DFT results

| compound | symmetry | system | expt. | method | result |
|---|---|---|---|---|---|
| Ta$_{2}$NbWC$_{2}$ | #156 | - | - | PET-OMat-S (machine-learned potential) | shear modulus (Hill average) 115.4 GPa; Young's modulus (Hill average) 298.9 GPa; elastic constant C11 428.1 GPa; elastic constant C12 132.1 GPa; elastic constant C13 158.4 GPa; elastic constant C33 435.8 GPa |
| Ga$_{4}$P$_{3}$Sb | #156 | - | - | r2SCAN | lattice constant a 3.959 Å; lattice constant c 13.10 Å |
| Bi$_{3}$InSe$_{6}$ | #36 | - | Bi1.5In0.5Se3 (alloy, R-3m): band gap = 0.6 eV (film, optical) | B1WC | computed widest gap near the Fermi level 1.648 eV; computed gap between filled and empty levels 1.648 eV |
| MgY$_{2}$Sc | - | (110) film, approximately 7 Å thick | - | mBEEF | computed band gap 0.00 eV |